Simulation summary

At the DFT (PBEsol) level, orthorhombic CdSr2MnO5 in Immm, orthorhombic (remark: not the ground state) shows a formation energy of -2.01 eV/atom.
According to DFT (r2SCAN), monoclinic Cu4In3Bi in C2/m, monoclinic has a volume of 19.2 Å³/atom.
At the hybrid DFT (HSE06) level, tetragonal KGaSiS4 in I-4, tetragonal (ordering with I-4 symmetry, 100% of pairs unlike) shows a volume of 25.2 Å³/atom.
According to MACE-MPA-0 (machine-learned potential), rhombohedral Hf5C4O in R-3m, rhombohedral has a shear modulus (Hill average) of 161.7 GPa, a Young's modulus (Hill average) of 397.4 GPa, an elastic constant C11 of 490.5 GPa, an elastic constant C12 of 143.0 GPa, an elastic constant C13 of 126.8 GPa and an elastic constant C33 of 429.1 GPa.
At the N12 level, cubic BeCu3S4 in P-43m, cubic shows a formation energy of -0.28 eV/atom.
According to SevenNet-0 (machine-learned potential), BiOF in R-3m has a volume of 15.8 Å³/atom. When BiOF (P4/nmm) is measured, the volume is 14.57 Å³/atom (diffraction).
At the MACE-MPA-0 (machine-learned potential) level, tetragonal Ca3SiO5 in I4/mcm, tetragonal shows a bulk modulus of 95 GPa.
At the PBEsol+DMFT level, monoclinic Co4Ni3 in Cm, monoclinic shows a largest lasting moment of a d shell in the paramagnet of 0.989 μB, a largest instantaneous moment of a d shell of 1.661 μB and a mass enhancement of the quasiparticles of 2.380.
At the DFT (PBEsol) level, monoclinic Pt5Ni7 in P2, monoclinic shows a volume of 12.5 Å³/atom.
According to DFT (r2SCAN), orthorhombic Lu2NO in Imma, orthorhombic has a volume of 13.0 Å³/atom.
At the PBEsol+DMFT level, rhombohedral Rh3PtCu3 in R3m, rhombohedral shows a largest lasting moment of a d shell in the paramagnet of 0.217 μB, a largest instantaneous moment of a d shell of 1.288 μB and a mass enhancement of the quasiparticles of 1.198.
At the rVV10 level, triclinic C38H52N2O2 in P-1, triclinic shows a mean electron effective mass of 1.98 m_e.
At the r2SCAN+D3(BJ) level, trigonal InSeCl in P3m1, trigonal shows a volume of 26.6 Å³/atom.
At the HSE03 level, tetragonal YScSe in P4/nmm, tetragonal (keeping the YScTe lattice) shows a density of states within about 0.2 eV of the Fermi level of 0.728 states/eV per atom.
At the PET-OMat-S (machine-learned potential) level, trigonal CoCu2In3 in P-3m1, trigonal shows an elastic constant C44 of 19.71 GPa, a Poisson's ratio (Hill average) of 0.394, a longitudinal speed of sound in a polycrystal of 3.648 km/s, a transverse speed of sound in a polycrystal of 1.524 km/s and an elastic Debye temperature of 202.0 K.
At the DFT (PBEsol) level, monoclinic Ti5Mo3C2N2 in C2, monoclinic shows a formation energy of -0.82 eV/atom.
According to Stillinger-Weber (force field), wurtzite ZnTe in P63mc (+1.5% biaxial strain in the (11-20) plane) has a volume of 28.8 Å³/atom. In the lab, unstrained ZnTe (P63mc) shows a volume of 27.59 Å³/atom (diffraction).
At the PBEsol+DMFT level, hexagonal SrNiO3 in P63/mmc, hexagonal shows a largest lasting moment of a d shell in the paramagnet of 0.056 μB and a largest instantaneous moment of a d shell of 1.175 μB.
According to EAM (force field), monoclinic CoPd5 in C2/m, monoclinic has a volume of 14.2 Å³/atom.
According to GAM, tetragonal GeSc2Te4 in I-4m2, tetragonal has a theoretical band gap of 0.39 eV.
According to MACE-MPA-0 (machine-learned potential), tetragonal Fe4CoAl5 in P4/mmm, tetragonal has a shear modulus (Hill average) of 101.5 GPa, a Young's modulus (Hill average) of 249.9 GPa, an elastic constant C11 of 236.7 GPa, an elastic constant C12 of 118.9 GPa, an elastic constant C13 of 112.8 GPa and an elastic constant C33 of 233.7 GPa.
According to hybrid DFT (HSE06), tetragonal Nb5CrMn4 in P4/mmm, tetragonal (under biaxial strain of -4.5% in the (001) plane) (remark: doubtful: a missing or small moment may come from starting with too little spin, or none) has a net magnetic moment of 0.00 μB/atom.
According to hybrid DFT (HSE06), CaMnTeSO8 in P3m1 has a net magnetic moment of 0.42 μB/atom.
At the BEEF-vdW level, hexagonal K2NaBi in P63/mmc, hexagonal shows a formation energy of -0.40 eV/atom.